compound & symmetry & case & method & remark & result & experiment \\
\hline
Cu2O & Pn-3m & - & r²SCANh & - & calculated electronic band gap 1.68 eV & band gap 2.06 eV (cuprite) \\
InN2Y & R-3m, rhombohedral & using the ScInN2 cell parameters & PBEsol & without LO-TO splitting & ω_max(Γ) 636 1/cm & - \\
fcc nickel & - & - & r²SCAN & - & DOS near EF (about ±0.2 eV) 1.232 states/eV per atom; mean Fermi velocity ⟨vF⟩ 3.562 10⁵ m/s; spin polarization near EF -76.91 %; maximum local spin moment 0.812 μB & ordered moment 0.6 μB (for Ni, reduced to saturation at 0 K) \\
WTaSe3Te & P3m1 & - & rev-vdW-DF2 & - & cell volume per atom 22.5 A^3/atom & - \\
Cr2KLaO6 & P4/mmm, tetragonal & at p = 2 GPa & PBE & - & calculated electronic band gap 0.00 eV & - \\
Al2Ni & Fm-3m, cubic & - & LDA (VWN) & - & DOS near EF (about ±0.2 eV) 0.429 states/eV per atom; mean Fermi velocity ⟨vF⟩ 8.982 10⁵ m/s & - \\
AlSb2Sc & P3m1, trigonal & - & PBEsol & - & ΔHf -0.19 eV per atom & - \\
CuO2Sn & - & 2D slab & r²SCAN & without LO-TO splitting & ω_max(Γ) 582 1/cm & - \\